Zr2Fe2AsI (R3m, #160) | SevenNet-l3i5 (machine-learned potential) | volume: 18.5 Å³/atom
Sc3GaO6 (R3, #146), biaxial ε∥ = -3%, (11-20) plane | PET-MAD-S 1.6 (machine-learned potential) | volume: 10.8 Å³/atom
HfGeSi2O8 (I-4m2, #119), biaxial ε∥ = -2%, (001) plane | DFT-PBEsol | volume: 10.0 Å³/atom
ZrSi2 (Fm-3m, #225) | DFT-PBE | volume: 20.8 Å³/atom; vs expt.: ZrSi2 (Cmcm): volume = 16.71 Å³/atom (diffraction)
Ga4TeSe2S (R3m, #160) | PBE+D3(BJ) | volume: 24.8 Å³/atom
GaInO3 (R3c, #161), biaxial ε∥ = +1.5%, (0001) plane | DFT-PBE | volume: 11.7 Å³/atom; vs expt.: unstrained GaInO3 (P63/mmc): volume = 11.42 Å³/atom (diffraction)
FeIr2Ni (P-6m2) | DFT-PBE | volume: 13.0 Å³/atom
CaGa5 (F-43m, #216) | MACE-MPA-0 (machine-learned potential) | volume: 20.3 Å³/atom
HfPtSe4 (P2/m, #10), biaxial ε∥ = -3%, (100) plane | PBE+D3(BJ) | volume: 21.6 Å³/atom
Sc2Al2C2Sn (R3m, #160) | SevenNet-0 (machine-learned potential) | volume: 17.4 Å³/atom
ordered Zr0.5Hf0.5N (P4/mmm, #123) | DFT-PBEsol | volume: 11.6 Å³/atom
WTi2VO8 (Pm) | PET-OMat-S (machine-learned potential) | volume: 11.2 Å³/atom